First-principles data

| Crystal | Space group | System | Method | Result | expt. |
|---|---|---|---|---|---|
| m-HfO2 | - | -2.25% biaxial strain in the (001) plane | HSE06@PBE | theoretical minimum direct band gap 6.011 eV | unstrained HfO2 (monoclinic, P21/c): smallest direct gap = 5.61 eV (powder, 300 K, diffuse reflectance) |
| GeO8Si3 | P2/m | on the lattice of SnSi3O8 | DFT-r2SCAN | theoretical minimum direct band gap 3.692 eV | - |
| InO3P | Pnma | - | DFT-HSE06 | theoretical minimum direct band gap 3.197 eV | - |
| C10H10Ru | Pnma | +4.5% shear strain between [100] and [001] | HSE06+D3 | theoretical minimum direct band gap 5.171 eV; elastic strain energy 0.444 meV atom⁻¹; τ_shear 0.314 GPa | - |